Calculated properties

GGA-PBE run on LiAg3Ir2O6 (space group C2/m), -1% uniaxial strain along [010] finished: magnetic moment per atom = 0.17 Bohr magnetons per atom
r2SCAN meta-GGA run on LiCoMn2O6 (space group C2/m) finished: magnetic moment per atom = 0.00 Bohr magnetons per atom
DFT-LDA run on ZrMnAuIn (space group No. 99) finished: magnetic moment per atom = 0.65 Bohr magnetons per atom
TPSS run on MnCoPtNi (space group No. 25), (100) biaxial strain, ε = -0.5% finished: magnetic moment per atom = 1.54 Bohr magnetons per atom
r2SCAN meta-GGA run on FeNiB2 (space group No. 119) finished: magnetic moment per atom = 0.40 Bohr magnetons per atom
WC run on Cu2CdSnO4 (space group No. 164) finished: magnetic moment per atom = 0.00 Bohr magnetons per atom
GGA-PBE run on Eu3GaO (space group No. 221), uniaxial strain ε = +3% along [111] finished: magnetic moment per atom = 4.23 Bohr magnetons per atom
GGA-PBEsol run on Fe3Sn2 (space group No. 166) finished: magnetic moment per atom = 1.19 Bohr magnetons per atom [expt.: net moment = 1.18 μB/atom (roughly, at 5 K)]